According to DFT-r2SCAN, BaZn4Al4 (space group F-43m) has a density of 4.70 g/cm³, an energy above competing phases of 130 meV/atom, a cohesive energy of 2.56 eV/atom and a states at Fermi level of 0.65 per eV per atom.

According to r2SCAN+rVV10, Li7N2Br (space group P-6m2) has a volume of 12.4 Å³ per atom.

At the r2SCAN+U level, Ni9O10 (space group Pmmm) shows a density of 6.40 g/cm³ and a states at Fermi level of 0.443 per eV per atom.

At the r2SCAN+U level, MnTcI2Br4 (space group P1) shows a density of 4.50 g/cm³.

According to DFT-PBE, ScTaC2 (space group R-3m) has a density of 8.83 g/cm³, a cohesive energy of 7.69 eV/atom and a states at Fermi level of 0.14 per eV per atom.

At the DFT-PBE level, Ba3Sc4O9 (space group R-3m) shows a density of 5.20 g/cm³, an energy above competing phases of -8 meV/atom and a cohesive energy of 6.36 eV/atom.

According to r2SCAN+rVV10, antimony (Sb) (space group Cmce) has a net moment of 0.00 μB per atom.

According to DFT-PBE, Mo2ZnN (space group Cmcm) has a net moment of 0.00 μB per atom.

According to r2SCAN+rVV10, chalcopyrite manganese silicon phosphide has a net moment of 0.00 μB per atom.

At the DFT-r2SCAN level, MgAu2O4 (space group I41/amd) shows a density of 7.91 g/cm³, an energy above competing phases of 69 meV/atom and a cohesive energy of 3.75 eV/atom.

According to r2SCAN+rVV10, MnCoB4 (space group Pmn21) has a calculated band gap of 0.93 eV.

At the DFT-r2SCAN level, Mn2NiCu2 (space group I4/mmm) shows a calculated band gap of 0.00 eV.

According to DFT-r2SCAN, Na3CuMn2Te4 (space group Cm) has an energy of formation of -0.75 eV per atom.

Experiment gives VO(PO4) (Pnma) a volume of 11.87 Å³/atom (diffraction). At the r2SCAN+rVV10 level, vanadyl phosphate (VO(PO4)) (space group C2/m) shows a volume of 12.2 Å³ per atom.

At the r2SCAN+rVV10 level, Al3RhO6 (space group Cm) shows a net moment of 0.00 μB per atom.

Experimentally, BaCO3 (witherite, Pnma) has a formation enthalpy of -1216.3 kJ/mol, or -2.5212 eV/atom (298 K). According to DFT-HSE06, BaCO3 (space group Fm-3m) has an energy of formation of -2.17 eV per atom.

According to r2SCAN+rVV10, SrHgSiS4 (space group Ama2) has a volume of 23.8 Å³ per atom.

When MnSO4 (Cmcm) is measured, the formation enthalpy is -254.6 kcal/mol (298 K, evaluated from literature data). According to r2SCAN+U, MnSO4 (space group Fdd2) has an energy of formation of -1.83 eV per atom.

At the DFT-PBE level, Ce2SbN2 (space group I4/mmm) shows a density of 6.73 g/cm³, an energy above competing phases of -119 meV/atom, a cohesive energy of 5.70 eV/atom and a states at Fermi level of 0.24 per eV per atom.

At the DFT-HSE06 level, Li2CuVS4 (space group P-42m) shows a calculated least direct gap of 2.33 eV.

At the r2SCAN+rVV10 level, NaTe (space group P21/c) shows a bulk modulus of 24 GPa.

At the DFT-r2SCAN level, GdGa2 (space group P6/mmm) shows a density of 7.72 g/cm³, an energy above competing phases of -81 meV/atom, a cohesive energy of 3.98 eV/atom and a states at Fermi level of 0.36 per eV per atom.

According to DFT-r2SCAN, FeCrS3 (space group C2/m) has a density of 3.66 g/cm³, an energy above competing phases of 68 meV/atom and a cohesive energy of 4.14 eV/atom.

According to r2SCAN+U, RbCuFeF7 (space group P21/c) has a calculated band gap of 1.60 eV.

According to r2SCAN+rVV10, thorium nitride bromide (ThNBr) (space group P63/mmc) (non-spin-polarized) has a density of 8.15 g/cm³ and a cohesive energy of 6.09 eV/atom.

At the PBEsol, quasi-harmonic to first order level, CsTlHfO3 (space group Cmcm) shows a mean linear thermal expansion at 300 K by PBEsol of 20.9 10⁻⁶/K and a mean Grüneisen parameter at 300 K by PBEsol of 1.20.

According to r2SCAN+rVV10, indium(I) iodide (InI) (space group Cmcm) has an energy to give off solid I of 1.04 eV per I atom and a mass that the first step gives off as I of 52.5 %.

According to r2SCAN+U+rVV10, Cr2O3F (space group Cc) has an energy of formation of -2.37 eV per atom.

At the DFT-r2SCAN level, BaRu2Si2 (space group I4/mmm) shows a density of 6.35 g/cm³, an energy above competing phases of 33 meV/atom, a cohesive energy of 5.48 eV/atom and a states at Fermi level of 0.33 per eV per atom.

At the r2SCAN+D4 level, S2O3Cl3 (space group P1) shows a calculated least direct gap of 1.99 eV.

At the DFT-r2SCAN level, Ca2TiReO6 (space group P21/c) shows a largest atomic moment of 1.26 μB, a magnetisation of 0.00 T and a lead of parallel spins over the best other order of -103 meV per magnetic atom.

According to DFT-r2SCAN, LuAlF6 (space group P-31c) has an energy of formation of -4.09 eV per atom.